Simulation summary

Task: estimate the r2SCAN+rVV10 shifted to the HSE06 gap result for Tl3AtBr2 [Immm].
Answer: n∞ 2.36, optical permittivity ε_opt 5.58, optical constant n at 589 nm 2.57, birefringence Δn at long wavelengths 0.025, Δn at 589 nm 0.064 and E_onset (direct absorption, α = 1/μm) 2.39 eV

Task: estimate the r2SCAN+rVV10 shifted to the HSE06 gap result for CaAgTaS₄ [Cmcm].
Answer: n∞ 2.38, optical permittivity ε_opt 5.65, optical constant n at 589 nm 2.55, birefringence Δn at long wavelengths 0.179, Δn at 589 nm 0.225 and Abbe's number 9.7

Q: What does r2SCAN+rVV10 shifted to the HSE06 gap give for Fr₃IF₂ [Immm]?
A: The n∞ is 1.68, the optical permittivity ε_opt is 2.81, the optical constant n at 589 nm is 1.70, the birefringence Δn at long wavelengths is 0.017, the Δn at 589 nm is 0.020 and the Abbe's number is 35.

Task: estimate the r2SCAN+U shifted to the HSE06 gap result for Ca(VO)2(PO4)2·4H2O [P1].
Answer: n∞ 1.71, optical permittivity ε_opt 2.91, optical constant n at 589 nm 1.73, birefringence Δn at long wavelengths 0.137, Δn at 589 nm 0.143 and Abbe's number 48

Q: What does r2SCAN shifted to the HSE06 gap give for Co5RhS8 [F-43m]?
A: The n∞ is 5.20, the optical permittivity ε_opt is 27.1, the optical constant n at 589 nm is 2.30, the E_onset (direct absorption, α = 1/μm) is 1.30 eV, the calculated blueshift of the absorption onset from the bandgap is 0.58 eV and the E_onset (direct absorption, α = 10/μm) is 1.36 eV.

Task: estimate the r2SCAN shifted to the HSE06 gap result for RbSrRuO3 [C2/m].
Answer: n∞ 2.21, optical permittivity ε_opt 4.87, optical constant n at 589 nm 2.43, birefringence Δn at long wavelengths 0.413, Δn at 589 nm 0.519 and E_onset (direct absorption, α = 1/μm) 2.28 eV

Task: estimate the r2SCAN+rVV10 shifted to the HSE06 gap result for CsGaSe₂-mC64 [C2/c].
Answer: n∞ 2.21, optical permittivity ε_opt 4.89, optical constant n at 589 nm 2.32, birefringence Δn at long wavelengths 0.018, Δn at 589 nm 0.033 and Abbe's number 14

Task: estimate the r2SCAN+rVV10 shifted to the HSE06 gap result for C₁₃H₁₄N₂O₅S [P1̄].
Answer: n∞ 1.83, optical permittivity ε_opt 3.35, optical constant n at 589 nm 1.92, birefringence Δn at long wavelengths 0.394, Δn at 589 nm 0.516 and Abbe's number 10

Task: estimate the r2SCAN shifted to the HSE06 gap + SOC result for Tl₂Ca₂USe₆ [C2/m].
Answer: n∞ 2.60, optical permittivity ε_opt 6.75, optical constant n at 589 nm 3.01, birefringence Δn at long wavelengths 0.170, Δn at 589 nm 0.346 and E_onset (direct absorption, α = 1/μm) 1.95 eV

Q: What does r2SCAN shifted to the HSE06 gap give for Na₂UTeO₇ [Ama2]?
A: The n∞ is 1.88, the optical permittivity ε_opt is 3.52, the optical constant n at 589 nm is 1.92, the birefringence Δn at long wavelengths is 0.027, the Δn at 589 nm is 0.025 and the Abbe's number is 28.

Task: estimate the r2SCAN shifted to the HSE06 gap + SOC result for Cs2LiNp3O12 [R-3m].
Answer: n∞ 2.09, optical permittivity ε_opt 4.37, optical constant n at 589 nm 2.23, birefringence Δn at long wavelengths 0.148, Δn at 589 nm 0.271 and E_onset (direct absorption, α = 1/μm) 2.56 eV

Task: estimate the r2SCAN+rVV10 shifted to the HSE06 gap result for K₃WO(SH)S₃ [Pmn2₁].
Answer: n∞ 2.00, optical permittivity ε_opt 3.99, optical constant n at 589 nm 2.10, birefringence Δn at long wavelengths 0.126, Δn at 589 nm 0.174 and Abbe's number 12

Task: estimate the r2SCAN+rVV10 shifted to the HSE06 gap result for C₁₉H₁₅O₂P [P1̄].
Answer: n∞ 1.84, optical permittivity ε_opt 3.40, optical constant n at 589 nm 1.91, birefringence Δn at long wavelengths 0.143, Δn at 589 nm 0.169 and Abbe's number 17

Task: estimate the r2SCAN+rVV10 shifted to the HSE06 gap result for VO(PO₄) [P4/nmm].
Answer: n∞ 2.04, optical permittivity ε_opt 4.16, optical constant n at 589 nm 2.13, birefringence Δn at long wavelengths 0.060, Δn at 589 nm 0.116 and Abbe's number 15

Task: estimate the r2SCAN+U shifted to the HSE06 gap result for Na₂CuNiF₇ [Imma].
Answer: n∞ 1.79, optical permittivity ε_opt 3.21, optical constant n at 589 nm 2.68, birefringence Δn at long wavelengths 0.164, Δn at 589 nm 0.835 and E_onset (direct absorption, α = 1/μm) 1.99 eV

Q: What does r2SCAN shifted to the HSE06 gap give for ordered Mg₀.₂₅Zn₀.₇₅S [Pm]?
A: The n∞ is 2.20, the optical permittivity ε_opt is 4.83, the optical constant n at 589 nm is 2.28, the birefringence Δn at long wavelengths is 0.012, the Δn at 589 nm is 0.013 and the Abbe's number is 21.

Task: estimate the r2SCAN shifted to the HSE06 gap result for Ba₃PbF₈ [I4/mmm].
Answer: n∞ 1.58, optical permittivity ε_opt 2.51, optical constant n at 589 nm 1.60, birefringence Δn at long wavelengths 0.000, Δn at 589 nm 0.000 and Abbe's number 59

Q: What does r2SCAN+rVV10 shifted to the HSE06 gap give for MoO3-II [P21/m]?
A: The n∞ is 2.32, the optical permittivity ε_opt is 5.39, the optical constant n at 589 nm is 2.41, the birefringence Δn at long wavelengths is 0.243, the Δn at 589 nm is 0.277 and the Abbe's number is 20.
In experiments on MoO3 (Pnma), the refractive index is 2.3 and the electronic permittivity is 5.7.

Task: estimate the r2SCAN+rVV10 shifted to the HSE06 gap result for BiSb₃S₆ [P2₁/m].
Answer: n∞ 3.39, optical permittivity ε_opt 11.5, optical constant n at 589 nm 4.12, birefringence Δn at long wavelengths 0.418, Δn at 589 nm 0.828 and E_onset (direct absorption, α = 1/μm) 1.77 eV

Task: estimate the r2SCAN+U shifted to the HSE06 gap result for Hg₃VTe₂F₆ [C2/m].
Answer: n∞ 2.17, optical permittivity ε_opt 4.70, optical constant n at 589 nm 2.26, birefringence Δn at long wavelengths 0.232, Δn at 589 nm 0.263 and Abbe's number 18

Task: estimate the r2SCAN+U shifted to the HSE06 gap result for BaV₂MoO₈ [C2/m].
Answer: n∞ 2.20, optical permittivity ε_opt 4.84, optical constant n at 589 nm 2.46, birefringence Δn at long wavelengths 0.034, Δn at 589 nm 0.196 and E_onset (direct absorption, α = 1/μm) 1.62 eV

Task: estimate the r2SCAN shifted to the HSE06 gap result for perovskite KMgF₃.
Answer: n∞ 1.41, optical permittivity ε_opt 1.99, optical constant n at 589 nm 1.42, Abbe's number 130, E_onset (direct absorption, α = 1/μm) 9.91 eV and calculated blueshift of the absorption onset from the bandgap 0.30 eV
Experiment gives it a refractive index of 1.392 (at 589 nm) and an electronic permittivity of 1.85 (single crystal, infrared reflectivity at room temperature).

Q: What does r2SCAN shifted to the HSE06 gap give for Cs₂EuF₅ [C2/m]?
A: The n∞ is 1.45, the optical permittivity ε_opt is 2.10, the optical constant n at 589 nm is 1.45, the birefringence Δn at long wavelengths is 0.011, the Δn at 589 nm is 0.011 and the Abbe's number is 100.

Q: What does r2SCAN+U shifted to the HSE06 gap give for R-MnO₂?
A: The n∞ is 2.58, the optical permittivity ε_opt is 6.64, the optical constant n at 589 nm is 2.75, the birefringence Δn at long wavelengths is 0.293, the Δn at 589 nm is 0.323 and the Abbe's number is 12.
In experiments on MnO2 (phase not stated), the refractive index is 2.4.

Task: estimate the r2SCAN+rVV10 shifted to the HSE06 gap result for Nb₃IBr₇ [P3m1].
Answer: n∞ 2.70, optical permittivity ε_opt 7.30, optical constant n at 589 nm 2.48, birefringence Δn at long wavelengths 0.371, Δn at 589 nm 0.167 and E_onset (direct absorption, α = 1/μm) 1.22 eV

Q: What does r2SCAN shifted to the HSE06 gap give for Ra₂CrN₃ [P1̄]?
A: The n∞ is 2.56, the optical permittivity ε_opt is 6.56, the optical constant n at 589 nm is 2.81, the birefringence Δn at long wavelengths is 0.373, the Δn at 589 nm is 0.531 and the E_onset (direct absorption, α = 1/μm) is 1.84 eV.

Task: estimate the r2SCAN+rVV10 shifted to the HSE06 gap result for Tl3La2US6 [C2/m].
Answer: n∞ 2.69, optical permittivity ε_opt 7.22, optical constant n at 589 nm 2.38, birefringence Δn at long wavelengths 0.156, Δn at 589 nm 0.693 and E_onset (direct absorption, α = 1/μm) 1.54 eV

Q: What does r2SCAN shifted to the HSE06 gap give for Ba₂ZnSe₂F₂ [P4̄m2]?
A: The n∞ is 2.15, the optical permittivity ε_opt is 4.62, the optical constant n at 589 nm is 2.25, the birefringence Δn at long wavelengths is 0.094, the Δn at 589 nm is 0.121 and the Abbe's number is 14.

Q: What does r2SCAN shifted to the HSE06 gap give for BaCuTiSe₃ [Cmcm]?
A: The n∞ is 2.80, the optical permittivity ε_opt is 7.85, the optical constant n at 589 nm is 3.28, the birefringence Δn at long wavelengths is 0.414, the Δn at 589 nm is 0.827 and the E_onset (direct absorption, α = 1/μm) is 1.70 eV.

Q: What does r2SCAN+rVV10 shifted to the HSE06 gap give for SrAu₂Se₂ [I4₁/amd]?
A: The n∞ is 2.62, the optical permittivity ε_opt is 6.88, the optical constant n at 589 nm is 2.85, the birefringence Δn at long wavelengths is 0.114, the Δn at 589 nm is 0.124 and the E_onset (direct absorption, α = 1/μm) is 2.56 eV.

Task: estimate the r2SCAN shifted to the HSE06 gap result for LiAlSe₂ [Pna2₁].
Answer: n∞ 2.17, optical permittivity ε_opt 4.70, optical constant n at 589 nm 2.25, birefringence Δn at long wavelengths 0.017, Δn at 589 nm 0.022 and Abbe's number 19

Task: estimate the r2SCAN+U+rVV10 shifted to the HSE06 gap result for Cs₂TlMoBr₆ [Fm3̄m].
Answer: n∞ 1.99, optical permittivity ε_opt 3.95, optical constant n at 589 nm 2.10, Abbe's number 11, E_onset (direct absorption, α = 1/μm) 3.38 eV and calculated blueshift of the absorption onset from the bandgap 0.02 eV